GGA-PBE gives Ta replacing Ti (Ta_Ti) (site 1 of 2) in TiSiC₂ (P3m1) (1 in every 8 substituted) a substitutional energy of 0.6 eV.
GGA-PBEsol gives NaLi₅Cl₄Br₂ (C2/m) a hole effective mass (harmonic mean over directions) of 1.108 m_0, a Hill-averaged shear modulus GH of 19.21 GPa, an isotropic Young's modulus in the Voigt–Reuss–Hill (VRH) scheme of 47.63 GPa, a maximum zone-centre phonon frequency ω_max of the modelled cell of 379.7 cm⁻¹, an enthalpy of mixing ΔH_mix from the Immm end members Li₃Cl₂Br and Na₃Cl₂Br of 10.23 meV atom⁻¹ and a VRH Poisson's ratio of 0.240.
HSE06@PBE predicts that GaZnAlO₄ (R3m) has a calculated largest spacing between adjacent energy levels near the Fermi level of 3.854 eV and a calculated HOMO-LUMO energy gap ΔEHL of 3.854 eV.
GGA-PBEsol gives cubic GaAs a Hill-averaged shear modulus GH of 41.83 GPa, an isotropic Young's modulus in the Voigt–Reuss–Hill (VRH) scheme of 104.9 GPa, an elastic constant C11 of 110.3 GPa, an elastic constant C12 of 51.60 GPa, an elastic constant C44 of 53.06 GPa and a VRH Poisson's ratio of 0.254. In experiments on GaAs (F-43m), the shear modulus is 46.6 GPa, the Young's modulus is 119 GPa (single crystal), the C11 is 119 GPa (300 K), the C12 is 53.72 GPa (zincblende, single crystal, 298 K, adiabatic), the C44 is 59.9 GPa (zincblende, single crystal, 77 K) and the Poisson's ratio is 0.29 (sphalerite).
RPBE predicts that the (100) surface of HfVNiSi2 (I-4m2) (7.5 Å film) has a work function Φ of 4.2 eV.
GGA-PBEsol gives Sn₃PbC₂Ge₂ (R3m) an average DOS within approximately ±0.4 eV of the Fermi level of 0.343 states/eV per atom.
PET-OMat-S (machine-learned potential) predicts that the (001) surface of MoCr2Si6 (C222) (6.4 Å film) has a surface energy per unit area of 1.7 J/m2.
GGA-PBEsol predicts that monoclinic HfO₂ (001) (P2₁/c) (t_film = 10.6 Å) has a CBM depth below vacuum of 3.0 eV. As measured, HfO2 (phase not stated) has an electron affinity of 2.5 eV.
DFT-LDA predicts that VCoNiSi₆ (100) (I4mm) (t_film = 7.2 Å) has an average DOS within approximately ±0.2 eV of the Fermi level of 0.477 states/eV per atom.
GGA-PBEsol gives HfW₃O₈ (C2/m) an average volume per atom of 11 Å³ per atom.
GGA-PBEsol gives V substituting for Cr in CrSi2 (I4/mmm) (1 in 9) (remark: doubtful) an average DOS within approximately ±0.4 eV of the Fermi level of 0.231 states/eV per atom.
DFT-LDA predicts that the (010) surface of SiGe (Amm2) (13.9 Å film, hydrogen-capped) has a VBM depth below vacuum of 4.5 eV.
r2SCAN+D3(BJ) gives Cl replacing S (Cl_S) (site 1 of 4) in ordered In₀.₂₅Ga₀.₇₅S (P3m1) (with 2.78% chlorine) (remark: doubtful: the moment doesn't fit the electron count, so bands are partly filled on this k-mesh) a cell spin magnetic moment of 0.745 μB and a highest spin moment of any atom of 0.018 μB.
revPBE predicts that In₂GaP₂As (Cm) has a formation energy from the elements of -0.3 eV atom⁻¹.
GGA-PBE predicts that a neutral Se vacancy (site 2 of 3) in TaMoSe3Te (P3m1) (24-atom cell) (remark: doubtful: the average over energy may be far from the value at the Fermi level itself, and can even change the other way) has an average DOS within approximately ±0.4 eV of the Fermi level of 0.498 states/eV per atom.
GGA-PBEsol gives a (11-20) film of InGaN2 (about 8 Å thick (on the ordered crystal's own axes)) a calculated Eg (direct) of 0.758 eV.